Task: estimate the DFT-HSE06 result for MnFe2PtNi4 (P4/mmm).
Answer: magnetic moment 1.68 μB per atom

Q: What does DFT-r2SCAN give for Ru8Ni (I4/mmm)?
A: The density of states within about 0.2 eV of the Fermi level is 1.007 states/eV per atom.

Task: estimate the SevenNet-l3i5 (machine-learned potential) result for Sc3FeGa3Ge2 (P-62m) (biaxial ε∥ = -1%, (10-10) plane).
Answer: volume 17.0 Å³ per atom

Q: What does MACE-MPA-0 (machine-learned potential) give for SrMgS2 (Pmmn)?
A: The bulk modulus is 52 GPa.

When unstrained LaAlO3 (perovskite, R-3c) is measured, the band gap is 5.6 eV.
Q: What does GW (G0W0@PBE) give for cubic LaAlO3 (biaxial ε∥ = +2%, (001) plane)?
A: The calculated band gap is 4.37 eV.

Q: What does DFT-PBEsol give for YAuOS (Cmme)?
A: The volume is 17.1 Å³ per atom.

Q: What does optB86b-vdW give for Ba2I3Br (P-3m1)?
A: The hole mass (harmonic mean over directions) is 0.773 m_e.

Task: estimate the DFT-r2SCAN result for Ni7AgIn4 (Imm2).
Answer: volume 14.3 Å³ per atom

Q: What does rVV10 give for HfZr2VTe8 (P2/m)?
A: The magnetic moment is 0.12 μB per atom.

Q: What does DFT-r2SCAN give for TaCo8 (I4/mmm) (non-spin-polarized) (remark: doubtful: it includes the strain energy of another functional's geometry)?
A: The energy relative to the ferromagnetic start is 313.2 meV per Co atom.

Q: What does DFT-PBEsol give for ScGaB2O6 (R-3) (fixed LuScB2O6 cell)?
A: The electron effective mass is 1.60 electron masses.

Q: What does r2SCAN+D3(BJ) give for TiWS2Se2 (P-3m1)?
A: The lattice constant a is 3.308 Å, the lattice constant c is 25.11 Å, the density is 6.335 g/cm³, the mean distance to the nearest neighbour is 2.456 Å, the shortest distance from Ti to its first shell of neighbours is 2.399 Å and the longest distance from Ti to its first shell of neighbours is 2.546 Å.

Q: What does PET-OMat-S (machine-learned potential) give for Cu2ZrTe3 (Imm2) (P = 2 GPa)?
A: The volume is 28.1 Å³ per atom.

Experimentally, CO2 (Pa-3) at ambient pressure has a Poisson's ratio of 0.26 (80 K).
Q: What does DFT (LDA) give for CO2 (P42/mnm) (P = 4 GPa)?
A: The elastic constant C33 is 56.60 GPa, the elastic constant C44 is 23.54 GPa and the Poisson's ratio (Hill average) is 0.338.

Experimentally, unstrained Cu2ZnGeS4 (kesterite, I-4) has a band gap of 1.85 eV (direct).
Q: What does DFT-HSE06 give for kesterite Cu2ZnGeS4 (ε = -3% along [110], all other strain components zero)?
A: The calculated smallest direct gap is 2.064 eV and the median energy of the optical transitions is 6.495 eV.

Task: estimate the DFT-r2SCAN result for In3AlGa2P3Sb3 (P31m).
Answer: volume 27.3 Å³ per atom

Q: What does HSE06+D3(BJ) give for Po3Sb2 (R-3m) (remark: doubtful: it includes the strain energy of another functional's geometry)?
A: The formation energy is -0.03 eV per atom.

Task: estimate the SevenNet-l3i5+D3(BJ) (machine-learned potential) result for KLaZr2O6 (C2/m).
Answer: shear modulus (Hill average) 31.24 GPa, Young's modulus (Hill average) 81.63 GPa, Poisson's ratio (Hill average) 0.306, longitudinal speed of sound in a polycrystal 5.300 km/s, transverse speed of sound in a polycrystal 2.799 km/s and elastic Debye temperature 349.1 K

Task: estimate the DFT-r2SCAN result for LaZrAgN (Cmcm) (biaxial ε∥ = +2%, (100) plane).
Answer: longest distance from Zr to its first shell of neighbours 2.328 Å and strain normal to the (100) plane -1.421 %

Task: estimate the r2SCAN-L result for AlSiO3 (P-31m).
Answer: volume 10.7 Å³ per atom

Q: What does PET-OMat-S (machine-learned potential) give for LiLaPd (P-62m)?
A: The volume is 22.7 Å³ per atom.

Task: estimate the OFR2 result for Ti2CrN3 (I4/mmm).
Answer: magnetic moment 0.33 μB per atom

Task: estimate the DFT (LDA) result for ScBi (Pm-3m).
Answer: formation energy -0.52 eV per atom

Q: What does DFT-HSE06 give for Ge2HgS2Te (P-3m1) (at 4.5 GPa) (remark: doubtful)?
A: The calculated smallest direct gap is 1.124 eV.

Task: estimate the DFT-r2SCAN result for Ca3MgSi6 (Pm).
Answer: volume 24.5 Å³ per atom

Task: estimate the DFT-r2SCAN result for Mg4CdTe5 (P3m1).
Answer: volume 34.0 Å³ per atom

Q: What does DFT-PBEsol give for HfZr2Ni4Ge2Si2 (Immm)?
A: The formation energy is -0.88 eV per atom.

Q: What does r2SCAN0 give for Sn2WMoS8 (P3m1) (-0.5% uniaxial strain along [1-100]) (remark: doubtful: the step to a band edge, which was taken from another method's bands, may not hold here)?
A: The calculated smallest direct gap is 2.308 eV.

Task: estimate the PBEsol+D3(BJ) result for Zn2Cd2S2SeTe (Aem2).
Answer: energy relative to the C2 order 7.580 meV/atom

Task: estimate the MACE-MPA-0 (machine-learned potential) result for LaCoPb (P4/nmm).
Answer: shear modulus (Hill average) 21.42 GPa, Young's modulus (Hill average) 56.77 GPa, elastic constant C11 99.01 GPa, elastic constant C12 41.34 GPa, elastic constant C13 29.34 GPa and elastic constant C33 91.06 GPa

In the lab, WP (Pnma) shows a Debye temperature of 472 K (single crystal, calorimetric, low-temperature specific heat).
Q: What does DFT-r2SCAN give for MnP-type WP?
A: The elastic Debye temperature is 442.5 K.

Task: estimate the B3LYP result for F (Cmce).
Answer: calculated smallest direct gap 6.600 eV